Calculated properties

Crystal, Symmetry, measured, Theory, Result
cesium uranium fluoride Cs₂UF₆, Immm, -, r2SCAN+U, "sizes of spin moments (with spin-orbit coupling, U) 1.59 μB; net spin moment (with spin-orbit coupling) 1.91 μB per formula unit"
BeAs2, P21/c, -, r²SCAN, hole mass (along c) 0.16 m_e; hole mass (normal to the bc plane) 0.54 m_e; hole mass (along b) 2.6 m_e
CaIn₅ intermetallic, Immm, -, r²SCAN, states at the Fermi level 0.42 per eV per atom
francium iron chloride Fr₃Fe₂Cl₈, C2/m, -, HSE, theoretical gap of one spin 6.00 eV
calcium iron boride CaFe₁₂B₆, R3̄m, -, r²SCAN, mean Bader basin volume (Ca) 12.5 Å³; mean Bader basin volume (Fe) 10.9 Å³; mean Bader basin volume (B) 9.5 Å³
Ba2In2Ga, C2/m, -, r²SCAN, plasma frequency 2.15 eV; rms Fermi velocity 3.45 ×10⁵ m/s; resistivity times mean free path 38.8 ×10⁻¹⁶ Ω m²; lowest plasma frequency 1.18 eV; highest plasma frequency 2.93 eV; resistivity times mean free path along best axis 21.3 ×10⁻¹⁶ Ω m²
B1 magnesium sulfide, -, "bulk modulus = 78.9 GPa (powder, high-pressure equation of state)", r²SCAN, bulk modulus 80 GPa
FeCo₆ intermetallic, I4/mmm, -, r²SCAN, mean Bader charge (Fe) 0.26 e; mean Bader charge (Co) -0.04 e